Calculated properties

- rhombohedral TiV₃O₆ in R3, #146, ε_biax = +0.5% in the (0001) plane: MACE-MPA-0 (machine-learned potential) volume 11 Å³ per atom
- tetragonal CaHf₂W₂S₆ in P4/mmm, #123, under 5 GPa: PBEsol volume 18 Å³ per atom
- CaZrO3 in P4mm: PBE volume 15 Å³ per atom; vs measured: CaZrO3 (Pm-3m): volume = 12.99 Å³/atom (diffraction)
- monoclinic ordered Ge₀.₅Sn₀.₅O₂ in P2₁/c, #14, ε_biax = +1.6% in the (001) plane: PBE volume 11 Å³ per atom
- wurtzite CdS: r²SCAN volume 25 Å³ per atom; vs measured: volume = 25.12 Å³/atom (diffraction)
- hexagonal Co₃Cu in P6̄m2, #187: PBEsol volume 11 Å³ per atom
- LiBi in P4/mmm: PBEsol volume 23 Å³ per atom
- tetragonal Ruddlesden-Popper Sr₃Hf₂O₇: r²SCAN volume 15 Å³ per atom
- trigonal W₂Ru in P3̄m1, #164: PET-OMat-S (machine-learned potential) volume 16 Å³ per atom
- rhombohedral In₂CTe in R3m, #160, ε_biax = -2% in the (0001) plane: MACE-MPA-0 (machine-learned potential) volume 24 Å³ per atom
- tetragonal LaPd₂Ge₂ in I4/mmm, #139, under 6 GPa: PBE volume 19 Å³ per atom
- trigonal Li₂MnN₂ in P3̄m1, #164, +1.5% strain applied along the [11̄00] axis: PBEsol volume 8 Å³ per atom
- Hg2CrO4 in I4/mmm: PBE volume 13 Å³ per atom
- NbSi7C8 in P3m1: PBEsol volume 11 Å³ per atom
- monoclinic ZrGeSi₂O₈ in C2/m, #12, under 2 GPa: r²SCAN volume 9 Å³ per atom
- defect chalcopyrite CdIn₂Te₄ in I4̄, #82, +1.6% strain applied along the [001] axis: PBE volume 37 Å³ per atom; vs measured: unstrained CdIn2Te4 (I-4): volume = 34.10 Å³/atom (diffraction)